DFT results

When Ti4O (Cmce) is calculated with PBEsol, the density is 4.92 g cm⁻³, the energy above the convex hull of competing phases is 18 meV per atom and the DOS at the Fermi level is 0.78 per eV per atom.

When BiMoSbSe5 (R3m) is calculated with r2SCAN+rVV10, the magnetization M is 0.0 μ_B/atom.

When YSc3O6 (P2_1/m, #11) is calculated with r2SCAN, the V/N is 12 Å³ per atom.

We ran r2SCAN on LuGa3O6 (I4_1/acd, #142) and found that its formation energy is -2.5 eV per atom.

We ran r2SCAN on GeIr2O5 (Cc) and found that its density is 10.59 g cm⁻³, its energy above the convex hull of competing phases is 90 meV per atom, its cohesive energy E_c is 5.17 eV per atom and its DOS at the Fermi level is 0.36 per eV per atom.

When o-silicon phosphide is calculated with r2SCAN+rVV10, the V/N is 21 Å³ per atom. When it is measured, the volume is 20.64 Å³/atom (293 K, diffraction).

When Co5Rh6Al5 (Pmma, #51) is calculated with PBEsol, the density is 8.77 g cm⁻³ and the DOS at the Fermi level is 0.42 per eV per atom.

We ran r2SCAN on NiPd8Be7 (Pm-3m, #221) and found that its calculated E_g is 0.0 eV.

We ran r2SCAN+rVV10 on Cu2AgP2 (I4/mmm) and found that its calculated E_g is 0.0 eV.

We ran r2SCAN+U on NiCoIr2O6 (Pmmm, #47) (remark: the magnetic order is undecided) and found that its magnetization M is 0.1 μ_B/atom.

When the (10-1) surface of KSb (P21/c) is calculated with r2SCAN+rVV10, the E_surf is 0.3 J m⁻².

When BiSbSe4 (C2/m, #12) is calculated with r2SCAN+rVV10, the energy above the convex hull of competing phases is 37 meV per atom.

We ran r2SCAN on B2 HfNi and found that its V/N is 16 Å³ per atom.

When BaCrHfO6 (P-1) is calculated with r2SCAN, the magnetization M is 0.0 μ_B/atom.

We ran HSE06 on NaCrTe2 (P6_3/mmc, #194) and found that its calculated direct band gap is 1.30 eV.

When C19N (P-1, #2) is calculated with r2SCAN+rVV10, the calculated E_g is 0.2 eV.

We ran r2SCAN+rVV10 on ZnGeSb2 (P2_1/c, #14) and found that its density is 6.05 g cm⁻³, its energy above the convex hull of competing phases is 159 meV per atom, its cohesive energy E_c is 2.70 eV per atom and its DOS at the Fermi level is 0.27 per eV per atom.

When Pt3Ge2 (Cmcm) is calculated with r2SCAN, the rigidity modulus is 54 GPa and the elastic modulus is 149 GPa.

When Sr8CaAu6O12 (C2/m, #12) is calculated with r2SCAN, the formation energy is -2.1 eV per atom.

We ran r2SCAN+rVV10 on BiGaO3 (Cm, #8) and found that its formation energy is -1.7 eV per atom.

When Ge2WO7 (C2221) is calculated with r2SCAN+rVV10, the V/N is 10 Å³ per atom.

We ran r2SCAN on WReC2 (R-3m, #166) and found that its formation energy is 0.6 eV per atom.

When Sr2IrSiSe6 (Cmmm, #65) is calculated with r2SCAN, the largest local moment is 0.29 μB, the volume magnetization μ_0M is 0.00 T, the magnitude of the spin polarisation of the Fermi-level density of states is 0.00 % and the energy change from FM to the most stable non-FM ordering is -9 meV per magnetic atom.

We ran r2SCAN on TbTiVN4 (P4_122, #91) and found that its formation energy is -1.3 eV per atom.

We ran r2SCAN+rVV10 on NdAlBi2 (C222_1, #20) and found that its V/N is 29 Å³ per atom.

When beryllium oxide (BeO) (Pa-3, #205) is calculated with r2SCAN, the magnetization M is 0.0 μ_B/atom.

We ran r2SCAN on TaMo2C2 (C2/m) (no spin) and found that its formation energy is -0.3 eV per atom.

We ran r2SCAN on the (11-21) facet of Be15Al4O21 (P31m, #157) (remark: may be polar) and found that its E_surf is 1.8 J m⁻².

We ran r2SCAN on Ca3RuCu2 (Pnma, #62) and found that its magnetization M is 0.0 μ_B/atom.

When Cd2GeTe4 (I-4, #82) is calculated with HSE06+D3, the calculated direct band gap is 1.34 eV, the calculated band gap with SOC is 1.05 eV, the density is 6.15 g cm⁻³ and the energy above the convex hull of competing phases is 7 meV per atom.

When Cu2PtRuO5 (P2/m, #10) is calculated with r2SCAN, the density is 8.23 g cm⁻³, the energy above the convex hull of competing phases is 110 meV per atom, the cohesive energy E_c is 4.53 eV per atom and the DOS at the Fermi level is 0.30 per eV per atom.

We ran r2SCAN on Si2O3F2 (P321, #150) and found that its density is 2.20 g cm⁻³, its energy above the convex hull of competing phases is 2 meV per atom and its cohesive energy E_c is 5.96 eV per atom.